Task: estimate the HSE12 result for Sn3S2Se2Te2 [P3m1].
Answer: calculated band-gap energy 0.00 eV

Q: What does rev-vdW-DF2 give for Ta4MoIr3 [I4/mmm] (on the lattice of Zr4MoIr3) (remark: doubtful: a control may not isolate what it is meant to, or may not be quite as described)?
A: The electronic density of states near the Fermi level (within about 0.2 eV) is 1.186 states/eV per atom.

Q: What does r2SCAN give for RbRuO3 [P21/c] (on the lattice of KRuO3) (remark: doubtful)?
A: The magnetic moment per atom is 0.20 Bohr magnetons per atom.

Task: estimate the BEEF-vdW result for Zr2NbSnS8 [P2/m].
Answer: V/N 24.1 Å³ per atom

Task: estimate the PET-MAD-S 1.6 (machine-learned potential) result for HfRu$_{4}$Ge$_{3}$ [Pmmm].
Answer: min. optical phonon freq. at Γ (imag. as negative) 64.49 cm^-1

Q: What does SevenNet-0 (machine-learned potential) give for Fe$_{2}$CoNiGe$_{8}$ [Immm]?
A: The V/N is 17.1 Å³ per atom.

Q: What does OFR2 give for In$_{3}$Ag$_{2}$Co$_{2}$Sb$_{3}$ [P3m1] (at 8 GPa)?
A: The calculated band-gap energy is 0.00 eV.

Task: estimate the HSE06 result for CsCdCoH$_{6}$ [P312] (at 12 GPa).
Answer: volume change -20.83 %

Q: What does SevenNet-l3i5 (machine-learned potential) give for Sn3NO4F3 [R3]?
A: The G$_{VRH}$ is 3.05 GPa, the aggregate Young's modulus Y (VRH) is 8.32 GPa, the single-crystal elastic constant C11 is 12.56 GPa, the single-crystal elastic constant C12 is 10.50 GPa, the single-crystal elastic constant C13 is 2.97 GPa and the single-crystal elastic constant C33 is 34.71 GPa.

Q: What does HSE06 give for Fe$_{7}$Ni [Pmmm] (-2.25% biaxial strain in the (001) plane, other dimensions held)?
A: The electronic density of states near the Fermi level (within about 0.2 eV) is 0.370 states/eV per atom, the spin polarisation near the Fermi level is -44.44 %, the largest atomic spin magnetic moment is 3.197 Bohr magnetons, the E(ε) − E(0) is 12.61 meV/atom and the average in-plane stress (tensile positive) is -7.012 GPa.

Task: estimate the LDA (VWN) result for LiIrPb$_{2}$O$_{6}$ [R3].
Answer: electronic density of states near the Fermi level (within about 0.2 eV) 0.416 states/eV per atom

Task: estimate the r2SCAN result for Ni2CuSn [P4/mmm].
Answer: V/N 13.0 Å³ per atom
In the lab, Ni2CuSn (Fm-3m) shows a volume of 13.05 Å³/atom (diffraction).

Task: estimate the HSE06 result for Nb$_{2}$In [I4/mmm].
Answer: Θ$_{D}$ (elastic) 390.5 K

Task: estimate the PBEsol result for Fe$_{2}$Au$_{6}$Ni [C2/m].
Answer: ΔE$_{f}$ 0.10 eV/atom

Task: estimate the HSE06 result for BaSeP$_{2}$O$_{8}$ [C2/m].
Answer: V/N 14.0 Å³ per atom

Q: What does r2SCAN give for ordered PbS$_{0.625}$Se$_{0.125}$Te$_{0.25}$ [P2/m] (+4.5% uniaxial strain along [001])?
A: The E(ε) − E(0) is 9.309 meV/atom and the σ$_{uniaxial}$ (tensile > 0) is 2.385 GPa.

Task: estimate the r2SCAN+rVV10 result for C$_{4}$H$_{6}$N$_{6}$S$_{3}$ [C2/c].
Answer: V/N 11.6 Å³ per atom

Task: estimate the MACE-MPA-0 (machine-learned potential) result for Nb$_{5}$W$_{4}$ [I4/mmm] (-0.5% biaxial strain in the (001) plane).
Answer: E(ε) − E(0) 1.332 meV/atom and average in-plane stress (tensile positive) -2.439 GPa

Q: What does r2SCAN+rVV10 give for C$_{7}$H$_{5}$Br$_{2}$NO$_{2}$ [P-1] (+2% uniaxial strain along [010]) (remark: doubtful)?
A: The CBM effective mass is 5.77 m_e.

Q: What does LAK give for Hf$_{2}$CN [C2/m]?
A: The electronic density of states near the Fermi level (within about 0.2 eV) is 0.206 states/eV per atom.

Task: estimate the HSE06 result for ordered In$_{0.5}$Ga$_{0.5}$As$_{0.5}$Sb$_{0.5}$ [P4/mmm] (at 1.5 GPa).
Answer: V/N 23.0 Å³ per atom

Q: What does PBEsol give for tetragonal strontium scandium ruthenium oxide (Sr2ScRuO6) [P4/mmm, #123]?
A: The V/N is 12.6 Å³ per atom.

Q: What does HSE06 give for carbon dioxide [P4$_{2}$/mnm] (at 1 GPa)?
A: The calculated minimum direct energy gap is 9.112 eV.

Task: estimate the r2SCAN result for n = 3 Ruddlesden–Popper Sr$_{4}$Ti$_{3}$O$_{10}$ (at 6 GPa).
Answer: cell length a 3.867 Å, c lattice constant 27.88 Å, density 5.211 g/cc, nearest-neighbor distance averaged over all atoms 2.087 Å, shortest bond length from Sr to its first coordination sphere 2.434 Å and longest center-to-vertex distance in the Sr coordination polyhedron 2.752 Å
When Sr4Ti3O10 (Ruddlesden-Popper n=3, I4/mmm) at ambient pressure is measured, a = 3.9 Å.